Simulation summary

Ba6SnO8 (Fm-3m), on the lattice of Sr6SnO8; r2SCAN meta-GGA; shear modulus (Hill average): 45.83 GPa; Young's modulus (Hill average): 125.8 GPa; elastic constant C11: 281.1 GPa; elastic constant C12: 105.7 GPa; elastic constant C44: 28.76 GPa
Y3CoZn2 (P4/mmm), at 3 GPa; DFT-LDA (remark: doubtful: the average over energy may be far from the value at the Fermi level itself, and can even change the other way); density of states within about 0.2 eV of the Fermi level: 0.845 states/eV per atom
Nb6PdPt (Pm-3); DFT (PBEsol); volume: 16.9 Å³ per atom
hexagonal CeZnIn (P6_3/mmc), +2.25% biaxial strain in the (11-20) plane; r2SCAN meta-GGA (remark: doubtful: it relaxed to a cell whose proportions differ from the given one's by over 8%); density of states within about 0.2 eV of the Fermi level: 2.530 states/eV per atom; spin polarisation near the Fermi level: 82.51 %; largest spin moment on one atom: 0.838 μB; energy relative to the unstrained cell: 8.146 meV/atom; mean in-plane stress, positive in tension: 2.553 GPa
orthorhombic Na2PdS2 (Cmc2_1); PBE0; calculated smallest direct gap: 3.306 eV
tetragonal Cr3RuAl4 (P4/mmm); mBEEF; volume: 13.8 Å³ per atom
trigonal GaAl3N2P2 (P3m1), -1.5% biaxial strain in the (11-20) plane; OFR2; volume: 15.0 Å³ per atom
rhombohedral Al4NPSb2 (R3m); DFT (PBEsol); formation energy: -0.13 eV per atom
L10 VRh, -1% uniaxial strain along [100]; HISS; volume: 13.0 Å³ per atom; vs measured: unstrained VRh (P4/mmm): volume 13.58 Å³/atom (diffraction)
tetragonal Zr2Pt2GaBi (I-42d), +1% biaxial strain in the (110) plane; PET-OMAD-S (machine-learned potential); energy relative to the unstrained cell: 2.998 meV/atom; mean in-plane stress, positive in tension: 2.228 GPa
tetragonal TiNbSn2As2 (P4mm), +4.5% biaxial strain in the (001) plane; r2SCAN meta-GGA; density of states within about 0.2 eV of the Fermi level: 0.439 states/eV per atom; energy relative to the unstrained cell: 56.24 meV/atom; mean in-plane stress, positive in tension: 8.931 GPa
monoclinic C14H12F4I2N2 (P2_1/c); PET-MAD-S 1.6+D3(BJ) (machine-learned potential); formation energy: -0.29 eV per atom
orthorhombic Mg2C3 (Pnnm), at 12 GPa; PET-OMat-S (machine-learned potential); volume: 11.5 Å³ per atom
rhombohedral MgGeO3 (R32); DFT (PBEsol) (remark: without LO-TO splitting); highest zone-center phonon: 705 cm⁻¹; vs measured: MgGeO3 (R-3): highest zone-centre phonon 722 cm⁻¹ (powder, Raman and infrared spectroscopy)
trigonal CdHg2Te3 (P-3m1); DFT (PBEsol); volume: 27.1 Å³ per atom
cubic Na3VTe4 (P-43m); PET-OMAD-S (machine-learned potential); volume: 52.7 Å³ per atom
monoclinic Co2Fe5Pd3 (P2/m); SevenNet-l3i5 (machine-learned potential); shear modulus (Hill average): 44.53 GPa; Young's modulus (Hill average): 121.4 GPa; Poisson's ratio (Hill average): 0.363; longitudinal speed of sound in a polycrystal: 4.753 km/s; transverse speed of sound in a polycrystal: 2.206 km/s; elastic Debye temperature: 314.6 K
TiW2TaCo8 (P3m1); MACE-MPA-0 (machine-learned potential); shear modulus (Hill average): 79.87 GPa; Young's modulus (Hill average): 212.7 GPa; elastic constant C11: 341.8 GPa; elastic constant C12: 157.0 GPa; elastic constant C13: 147.0 GPa; elastic constant C33: 311.4 GPa
monoclinic Sr2Ni2As2N (C2/m), +2% uniaxial strain along [001]; HSE06 hybrid DFT; density of states within about 0.2 eV of the Fermi level: 0.430 states/eV per atom
rhombohedral MgHg2Zn2Te5 (R3m), R3m order with 29% unlike pairs; r2SCAN meta-GGA; energy relative to the R3m order with 43% unlike pairs: 0.199 meV/atom
tetragonal Al2Te3 (I4_1md); DFT (PBEsol); volume: 34.4 Å³ per atom
PbSi7C3Ge5 (R3m); PET-MAD-S 1.6 (machine-learned potential); lowest optical phonon at the zone centre (negative if imaginary): 33.16 cm⁻¹
Re2S2SeTe, sheet, on the lattice of W2S2SeTe; HSEsol; calculated band gap: 0.00 eV
Nb2Mo5 (I4/mmm); DFT (PBEsol) (remark: without LO-TO splitting); highest zone-center phonon: 258 cm⁻¹